Computed values

## Mg2InNbO6 (R3)
r2SCAN+rVV10 results
formation energy: -2.74 eV per atom

## Cs₂ZrF₆ (P-3m1, trigonal)
r2SCAN meta-GGA results
formation energy: -3.69 eV per atom

## Si₃Ge/Si heterostructure containing Al–P pairs (Si strain −1%)
DFT (PBEsol) results
absolute strain in the barrier layer: 2.09 %

## zinc-blende Ge₀.₅Si₀.₅
r2SCAN+rVV10 results
volume per atom: 21.2 Å³ per atom

## BaRh₂B₂ (I4/mmm, tetragonal)
r2SCAN meta-GGA results
volume per atom: 17.5 Å³ per atom
experimental value: volume 17.24 Å³/atom (diffraction)

## behierite (TaBO₄), gap: HSE06, wavelength: 589, thickness: 500
r2SCAN with independent particles and HSE06's gap, where absorption reaches 1 per μm results
remark: by direct transitions alone, 0.18 eV above the indirect gap
absorption onset (α = 1 μm⁻¹): 5.43 eV

## CaPd₆Tl (Pmma, orthorhombic)
r2SCAN meta-GGA results
magnetic moment: 0.00 μB/atom

## LaRhGe3 (I4mm), (100) surface
r2SCAN meta-GGA results
work function Φ: 3.95 eV

## LaCo₂Ga₈ (Pbam, orthorhombic)
r2SCAN meta-GGA results
ρ: 7.60 g/cc
energy above the lowest-energy combination of other phases: 14 meV per atom
E_coh: 3.64 eV per atom
total density of states (TDOS) at EF: 0.28 per eV per atom

## ThOsSi₃ (I4mm, tetragonal), (100) surface plane
r2SCAN meta-GGA results
surface energy γ: 1.60 J/m2

## Ba₂PdF₆ (Cmce, orthorhombic)
r2SCAN+rVV10 results
ρ: 5.10 g/cc
energy above the lowest-energy combination of other phases: -2 meV per atom
E_coh: 4.88 eV per atom

## Sr₈(CN₂)Te₇ (R-3m, rhombohedral), Sb_{Te}
r2SCAN+rVV10 results
full width at half maximum of the defect emission at 300 K: 0.35 eV
Huang–Rhys parameter S of the defect center: 24.1

## Pt3BBi (P4mm)
DFT (PBE) results
magnetic moment: 0.00 μB/atom

## diamond (C), doped with 10^17.4 cm⁻³ B, grown at 830 °C
HSE (25% exact exchange, 33% in cubic BN) defect energies in mass action results
remark: in holes, at the solubility limit
log₁₀ of the upper limit on doping in cm⁻³: 15.64

## KBaMgF₅ (P4/nmm, tetragonal)
r2SCAN meta-GGA results
volume per atom: 14.8 Å³ per atom

## rock-salt GdP
r2SCAN meta-GGA results
remark: the magnetic order is undecided
magnetic moment: 0.00 μB/atom

## AlGa2InAs4 on Ga3InAs4 at +0.4% strain, cation first
DFT (PBEsol) results
absolute strain in the barrier layer: 0.335 %

## cubic ZnIn2S4 (Fd-3m)
r2SCAN+rVV10 results
volume per atom: 21.3 Å³ per atom
experimental value: volume 21.21 Å³/atom (diffraction)

## LaBN₂ (Cmc2₁, orthorhombic), (110) surface plane
r2SCAN+rVV10 results
surface energy γ: 1.17 J/m2

## aluminum-doped 4H-SiC with a doping concentration of 10^18.3 cm⁻³, grown at 1500 °C, an anion share of 0.6 and a hydrogen pressure of 10^−1 bar
Our DFT code (r2SCAN) results
remark: hydrogen from H2 or its compound with the anion, whichever gives it the lower chemical potential; an upper limit
decimal logarithm of the compensation charge density in cm⁻³: 12

## Ti3Rh2In3 (P-62m)
r2SCAN+rVV10 results
magnetic moment: 0.00 μB/atom

## La₂AsO₂ (Cmce, orthorhombic)
r2SCAN meta-GGA results
formation energy: -2.96 eV per atom

## TbZrNi₂Sb₂ (P-4m2, tetragonal), (001) surface plane
RPBE results
final-state energy EFS for CH₄ dissociation (adjacent fragments, RPBE): -0.61 eV

## LuY₂Pt (Pnma, orthorhombic)
r2SCAN meta-GGA results
formation energy: -0.75 eV per atom

## BaSc2Se4 (Pnma), start: r²SCAN
G0W0 from r2SCAN results
lowest direct QP gap from one-shot GW starting from r2SCAN: 2.28 eV
smallest vertical gap minus band gap by single-shot GW on r2SCAN orbitals: 0.00 eV

## GaAs, doped with 10^20 cm⁻³ Be, grown at 400 °C with anion share 0.65
VASP (PBEsol with hybrid band edges) results
remark: in holes, at the solubility limit
log₁₀ of the upper limit on doping in cm⁻³: 19.23

## PbAcI (P-3m1, trigonal)
vdW-DF-cx results
formation energy: -0.85 eV per atom

## β-MgMoO₄
DD-r2SCANH with spin-orbit coupling results
minimum direct energy gap less the fundamental gap with the dielectric-dependent hybrid DD-r²SCANH: 0.05 eV

## Ba₃Al₂Si₂H₂ (R-3m, rhombohedral), (0001) surface plane
r2SCAN+rVV10 results
surface energy γ: 0.44 J/m2

## Pb₅Zn₂F₁₄ (P-1, triclinic)
r2SCAN meta-GGA results
formation energy: -2.54 eV per atom

## BiZrF₇ (P2₁, monoclinic), element: F, temperature: 800, vacancies: 0
PET-MAD, by classical dynamics results
remark: an upper limit
log10 of the F tracer diffusivity D* (or its upper limit) from 800 K MD simulations of the pristine crystal with a universal ML force field: -7.38 cm²/s
log10 of the F-ion conductivity (or its upper bound) at 800 K in the defect-free crystal from MD with a universal machine-learning potential: -2.52 S/cm

## NaLiMoO₄ (Pnma, orthorhombic)
r2SCAN meta-GGA results
calculated Eg^dir: 4.85 eV